DFT results

| formula | symmetry | system | theory | remark | theoretical VBM–CBM gap [eV] | experiment |
|---|---|---|---|---|---|---|
| Re | P6₃/mmc, No. 194 | (0001) facet, 4.5 Å thick film | DFT (r2SCAN) | - | 0.00 | bulk Re (phase not stated): band gap 0 eV (a metal, no gap) |
| ZrTiN2 | P-6m2 | (11-20) surface, 6.2 Å film | DFT (LDA) | - | 0.00 | - |
| α-GeSe | - | - | HSE06@PBE | - | 1.11 | band gap 1.0 eV (single crystal, optical absorption) |
| SiGe7 | P-43m | - | hybrid DFT (HSE06) | - | 0.86 | - |
| Pb₃Br₄Cl₂ | - | atomically thin sheet | DFT-PBEsol | - | 2.78 | - |
| VSnS₃Se | P2₁/m, No. 11 | atomically thin sheet, 1L | r2SCAN+rVV10 | - | 0.00 | - |
| In₂GaSe₃ | Cm, No. 8 | atomically thin sheet, 1L | HSE06@PBE | - | 2.28 | - |
| Cd2SSe | Pmn21 | - | HSE06@PBE | - | 1.75 | - |
| WMoSe₄ | Pmma, No. 51 | atomically thin sheet, 2L | PBE+D3(BJ) | - | 1.12 | Mo0.5W0.5Se2 (monolayer, P63/mmc): optical gap 1.57 eV (monolayer, 300 K, photoluminescence) |
| Ag2In3 | - | (0001) film, about 12 Å thick | WC | - | 0.00 | - |
| RbKBa₃Sr₃ | Pm, No. 6 | - | DFT-PBEsol | - | 0.00 | - |
| zinc-blende InP | F-43m | (110) surface, 16.8 Å film | HSE06@PBE | - | 1.45 | bulk InP (cubic (-43m), F-43m): band gap 1.35 eV |
| YScInN₃ | Imm2, No. 44 | (010) facet, 7.0 Å thick film | HSE03 | - | 2.10 | - |
| CaCdI₄ | P2/m, No. 10 | atomically thin sheet, 1L | PBE+D3 | - | 2.54 | - |
| PbGe | F4̄3m, No. 216 | (110) facet, 9.1 Å thick film | DFT (r2SCAN) | - | 0.00 | - |
| LaTaO₄ | P2/c, No. 13 | (010) facet, 5.7 Å thick film | vdW-DF-C09 | - | 4.24 | - |
| orthorhombic GeS | Pnma, No. 62 | atomically thin sheet, 1L | DFT (LDA) | - | 1.50 | GeS (Pnma): band gap 1.6 eV (nanostructure, 60 layers, absorption edge) |
| Na₂PS₃ | C2/m, No. 12 | (110) facet, 16.7 Å thick film | DFT-PBEsol | - | 2.75 | - |
| PdP₂ | C2/c, No. 15 | (001) facet, 9.9 Å thick film | DFT-PBE | - | 0.00 | bulk PdP2 (C2/c): band gap 0.65 eV |
| Li₂CuW₂O₈ | P1̄, No. 2 | - | DFT-PBE | doubtful | 0.52 | - |
| calcite-type SrCO3 | R-3c | - | HSE06@PBE | - | 6.65 | - |
| scotlandite (PbSO₃) | - | (010) facet, 8.1 Å thick film | PBE+rVV10L | - | 2.52 | - |
| BAs | P63/mmc | sheet, 2 layers | hybrid DFT (HSE06) | - | 0.64 | bulk BAs (zincblende, F-43m): band gap 1.82 eV |
| HfTiO4 | I-4m2 | (100) surface, 5.8 Å film | HSEsol | - | 4.19 | HfTiO4 (orthorhombic, Pbcn): optical gap 3.42 eV (film, annealed, indirect allowed transition, XPS Hf:Ti 0.38:0.62, optical absorption) |
| ZnSiN₂ | R3m, No. 160 | (112̄0) facet, 7.6 Å thick film | HSE06@PBE | - | 2.58 | - |
| IrCu | R3̄m, No. 166 | (112̄0) facet, 8.0 Å thick film | DFT (r2SCAN) | - | 0.00 | - |
| ScInN₂ | P4/mmm, No. 123 | (110) facet, 9.2 Å thick film | hybrid DFT (HSE06) | doubtful: the step to a band edge, which was taken from another method's bands, may not hold here | 0.81 | - |
| FeSe | P6₃/mmc, No. 194 | - | DFT-PBEsol | - | 0.00 | - |
| Sn₄S₅Te₃ | R3m, No. 160 | - | DFT-PBE | - | 0.00 | - |
| HfNI | R-3m | sheet, 3 layers | PBE+D3(BJ) | - | 0.94 | - |
| stishovite (SiO2) | P42/mnm | - | hybrid DFT (HSE06) | - | 6.90 | optical gap 8.75 eV (single crystal, 290 K, optical absorption threshold) |
| CdCl2-type CoCl₂ | - | atomically thin sheet, 2L | rev-vdW-DF2 | doubtful: the gap is so narrow that the bands may be crossed or inverted | 0.11 | CoCl2 (R-3m): band gap 3.9 eV (film, 1 layer, scanning tunnelling spectroscopy at low temperature) |